crystal & symmetry & case & measured & theory & volume [Å³/atom] \\
\hline
BaLa4Y3Sb3Te5 & P4/mmm & - & - & r²SCAN+rVV10 & 33.3 \\
K2MgSn intermetallic & Cmcm & spin-unpolarized & - & DFT-r2SCAN & 37.4 \\
yttrium copper oxide (YCuO3) & C2 & - & - & r²SCAN+U & 12.4 \\
Li2SrBr4 & P-1 & - & - & DFT-r2SCAN & 29.2 \\
TiGeSi & Cmcm & - & - & DFT-PBEsol & 14.8 \\
BaLa5Ni4B4ON5 & P4/mmm & - & - & r²SCAN+rVV10 & 14.2 \\
hafnium telluride (Hf3Te4) & P6_3/m & - & - & r²SCAN+rVV10 & 28.8 \\
Ca7Mg16BeF48 & Cm & - & - & r²SCAN0 & 12.8 \\
rubidium chromium oxide (Rb2Cr2O7) & C2/c & - & volume 17.69 Å³/atom (diffraction) & DFT-r2SCAN & 17.8 \\
FeHf2N4 & P63/mmc & no spin & - & DFT-r2SCAN & 11.2 \\
Zr2Sn2SbTe & P4/nmm & - & - & r²SCAN+rVV10 & 24.0 \\
Gd2S3-type Sc2O3 & Pnma & - & Sc2O3 (Ia-3): volume 11.89 Å³/atom (296 K, diffraction) & DFT-r2SCAN & 10.3 \\
LiAlTeSe & Pna2_1 & - & - & r²SCAN+rVV10 & 26.3 \\
CsLuScThTe2 & P4mm & - & - & DFT-r2SCAN & 31.5 \\
LiHg2InS4 & I-4 & - & - & DFT-r2SCAN & 24.3 \\
tungsten silicide (WSi2) & Fddd & - & WSi2 (I4/mmm): volume 13.48 Å³/atom (diffraction) & DFT-r2SCAN & 13.3 \\
Ti4WMoBi2 & P4/mmm & - & - & DFT-r2SCAN & 18.1 \\
InZr3N5 & Cmcm & - & - & DFT-r2SCAN & 12.7 \\
titanium molybdenum carbide (TiMoC2) & R3m & - & - & DFT-r2SCAN & 10.3 \\
Sr2Pt intermetallic & Fm-3m & - & - & r²SCAN+rVV10 & 32.5 \\
scandium hafnium titanium nitride (ScHf6TiN10) & C2/m & - & - & DFT-r2SCAN & 11.6 \\
Fe15Pd44B & P4/m & - & - & DFT-r2SCAN & 14.3 \\
copper platinum oxide (CuPt2O3) & Ama2 & - & - & DFT-r2SCAN & 12.2 \\
NaCaMnV2(PO4)3 & C2/c & - & - & r²SCAN+U & 11.4 \\
palladium niobium molybdenum nitride (Pd2Nb5Mo2N6) & R3m & - & - & r²SCAN+rVV10 & 11.6 \\
Hf16Ni31InAl16 intermetallic & I-43m & - & - & DFT-r2SCAN & 14.0 \\
hafnium carbide (Hf2C) & P-3m1 & - & - & DFT-r2SCAN & 16.5 \\
cesium lead tungsten oxide (Cs2PbW3O12) & P2_13 & - & - & DFT-r2SCAN & 16.0 \\
MnSn4O4(PO4)5 & P1 & - & - & r²SCAN+rVV10 & 13.6 \\
Pt10Au3Zn3 intermetallic & Pmma & - & - & DFT-r2SCAN & 15.3 \\
ScTi3C3N & R3m & - & - & DFT-r2SCAN & 10.5 \\
ScMn2Fe4In2Sn4 & Cmmm & - & - & DFT-r2SCAN & 17.5 \\